Formula & Space group & System & Functional & Remark & Result & experiment \\
\hline
monoclinic ordered HfS$_{1.25}$Se$_{0.75}$ & No. 6 & - & r2SCAN+rVV10 & without LO-TO splitting & highest Γ-point phonon frequency 323 cm-1 & - \\
monoclinic SnGe$_{2}$Si$_{6}$C & No. 8 & - & GFN1-xTB (tight binding) & doubtful: the gap is so narrow that the bands may be inverted & electron effective mass m* 0.51 mₑ & - \\
orthorhombic Ba$_{2}$CdSb$_{2}$ (barium cadmium antimonide) & No. 36 & - & B3LYP+SOC & - & cell volume per atom 40.4 Å³/atom & - \\
alpha-SnS & Pnma & - & GGA-PBEsol & doubtful: it relaxed to a cell whose proportions differ from the given one's by over 8% & cell volume per atom 23.4 Å³/atom & volume 24.31 Å³/atom (diffraction) \\
rhombohedral Au-Ag-Zn compound Au$_{2}$AgZn & No. 166 & - & DFT-LDA & - & cell volume per atom 15.8 Å³/atom & - \\
M'-type LuTaO$_{4}$ & - & biaxially strained by +1.2% in the (100) plane & r²SCAN & - & unit-cell edge length a 5.018 Å; lattice constant b 5.492 Å; c 5.296 Å; density 9.609 g/cc; mean distance to the closest neighbouring atom 1.970 Å; distance from tantalum to the closest atom in its first coordination shell 1.871 Å & LuTaO4 (M'-type fergusonite, P2/a, P2/c): a = 5.237, b = 5.424, c = 5.058 Å (ceramic, P2/a setting, powder XRD, on the paper's own axes); unstrained LuTaO4 (phase not stated): density 9.75 g/cm³ \\
tetragonal Ta-Rh-Co-Zn compound TaRhCoZn & No. 119 & external pressure of 5 GPa & HSE & - & computed VBM–CBM gap 0.00 eV & - \\
rhombohedral Pt-Ni compound PtNi$_{3}$ & No. 166 & shear strain of +4.5% between the [1$\bar{1}$00] and [0001] directions & r²SCAN & without LO-TO splitting & highest Γ-point phonon frequency 271 cm-1 & - \\
trigonal W$_{4}$V$_{2}$CN & No. 164 & - & MACE-MPA-0 (machine-learned potential) & without LO-TO splitting & highest Γ-point phonon frequency 515 cm-1 & - \\
Li4GaBr5 & I4/m & - & GGA-PBEsol & - & heat of formation -1.42 eV/atom & - \\
tetragonal Ti$_{2}$FeIr$_{2}$PdAl$_{2}$ & No. 115 & - & MACE-MPA-0 (machine-learned potential) & - & cell volume per atom 14.1 Å³/atom & - \\
monoclinic Mg$_{4}$BrClI$_{6}$ & No. 8 & - & SCAN+rVV10 & - & hole conductivity effective mass (directional harmonic mean) 0.683 mₑ & - \\